First-principles data

Calculations on Cu3SbTe3S (R3m) with DFT (PBEsol) yield a longitudinal speed of sound in a polycrystal of 3.626 km/s, a transverse speed of sound in a polycrystal of 1.502 km/s and an elastic Debye temperature of 173.1 K.

Calculations on ZrSeTe (P6_3mc) with r2SCAN+D3(BJ) yield a lowest optical phonon at the zone centre (negative if imaginary) of 16.56 cm⁻¹.

With r2SCAN meta-GGA, we obtain for KRbCs2I4 (Cmmm) a volume of 54.0 Å³ per atom.

Calculations on Mo5W (P4/mmm) with DFT (PBEsol) yield a resistivity from phonons at 300 K (in the basal plane) of 5.819 μΩ cm, a resistivity from phonons at 300 K (along c) of 6.180 μΩ cm, an electron-phonon coupling constant λ of 0.404 and an electrons' mean free path at 300 K of 12.32 nm.

With HSE06 hybrid DFT, we obtain for Sc2NiPd (P4/mmm) a bulk modulus of 115 GPa.

Calculations on AgPdTi2 (Fm-3m) with r2SCAN meta-GGA yield a volume of 16.7 Å³ per atom.

With HISS+SOC, we obtain for W2BaO6 (C2/m) an elastic Debye temperature of 344.2 K.

Measurements on InCo2Fe (Fm-3m) find a volume of 11.67 Å³/atom (diffraction). Calculations on Heusler InCo2Fe (Fm-3m) with r2SCAN+rVV10 yield a volume of 13.0 Å³ per atom.

With r2SCAN meta-GGA, we obtain for MgB2SiO6 (R-3) an energy of formation of -2.82 eV per atom.

With DFT-LDA, we obtain for Cu2NaPSe2S2 (Fmm2) an energy of formation of -0.46 eV per atom.

Calculations on RuRh2Pd (P4/mmm) with rev-vdW-DF2 yield a volume of 14.0 Å³ per atom.

Calculations on Ta2ZrHfSe8 (C2/m) with vdW-DF-cx yield a density of states within about 0.4 eV of the Fermi level of 0.378 states/eV per atom.

Calculations on VTa5 (P4/mmm) (uniaxial [110] strain of +3%) with r2SCAN meta-GGA yield a lattice constant a of 3.287 Å, a lattice constant c of 9.699 Å, a density of 15.16 g/cm³, a mean distance to the nearest neighbour of 2.774 Å, a shortest distance from Ta to its first shell of neighbours of 2.729 Å and a longest distance from Ta to its first shell of neighbours of 3.346 Å.

With DFT (PBEsol), we obtain for Ra2AsI (R-3m) (uniaxial [11-20] strain of -1%) (remark: without LO-TO splitting) a top optical phonon of 129 cm⁻¹.

Calculations on Zn7CdS7Se (P3m1) with PET-OMAD-S (machine-learned potential) yield a volume of 20.2 Å³ per atom.

Calculations on SiGe9 (I-4m2) (-0.8% uniaxial strain along [110]) with Tersoff (force field) yield a lowest optical phonon at the zone centre (negative if imaginary) of 81.38 cm⁻¹.

With PET-OMAD-S (machine-learned potential), we obtain for In2Ti6N (Fm-3m) a lowest optical phonon at the zone centre (negative if imaginary) of 103.1 cm⁻¹.

With HSE06 hybrid DFT, we obtain for TiZrSi2 (Pmc2_1) a volume of 16.1 Å³ per atom.

Experimentally, SnCsCl3 (Pm-3m) has an optical gap of 2.83 eV (at room temperature, by diffuse reflectance, on a powder). Calculations on SnCsCl3 (I4/mcm) with HSE06 hybrid DFT yield a computed smallest direct gap of 1.617 eV.

Experimentally, unstrained Cu2SrO2 (I41/amd) has a band gap of 3.3 eV. Calculations on Cu2SrO2 (I4_1/amd) (uniaxial [001] strain of -1%) with HSE06 hybrid DFT yield a computed smallest direct gap of 3.224 eV.

Calculations on RhSrKF6 (P312) (biaxially strained by +1% in the (11-20) plane) with RS-DDH yield a computed band gap of 7.36 eV.

With r2SCAN meta-GGA, we obtain for Ir4As4Se3S (R3) (remark: without LO-TO splitting) a top optical phonon of 352 cm⁻¹.

Calculations on Ga2Fe2S5 (P-3m1) with v2-sregTM (remark: not the ground state) yield a largest spin moment on one atom of 3.442 μB.

With B3PW91, we obtain for PtLi2O2 (Immm) a computed smallest direct gap of 4.077 eV.

With r2SCAN meta-GGA, we obtain for A15 SnTa3 (uniaxial [111] strain of -1%) (remark: doubtful: the k-mesh, or the interpolation on it, may be too coarse) a mean transverse strain of 0.512 %.

With HSE06 hybrid DFT, we obtain for ZrSi2C3 (Imm2) (biaxially strained by -3.6% in the (100) plane) a lattice constant a of 3.266 Å, a lattice constant b of 9.551 Å, a lattice constant c of 4.392 Å, a density of 4.446 g/cm³, a mean distance to the nearest neighbour of 1.882 Å and a shortest distance from Zr to its first shell of neighbours of 2.121 Å.

With HISS, we obtain for Y3LaO6 (Cm) a computed band gap of 6.28 eV.

Calculations on InPtRhTi (I-4m2) with RPA@r2SCAN yield an energy of formation of -0.77 eV per atom.

Calculations on L10 NiFe (P4/mmm) with SevenNet-l3i5 (machine-learned potential) (remark: without LO-TO splitting) yield a top optical phonon of 236 cm⁻¹.

With DFT (PBEsol), we obtain for ZrScLa2P4 (P2/m) an energy of formation of -1.52 eV per atom.

With HSE06 hybrid DFT, we obtain for Ga2Mn2YC (P4/mmm) (remark: without LO-TO splitting) a top optical phonon of 521 cm⁻¹.

With HSE06 hybrid DFT, we obtain for NbSnK2O6 (Fm-3m) a density of states within about 0.2 eV of the Fermi level of 0.421 states/eV per atom.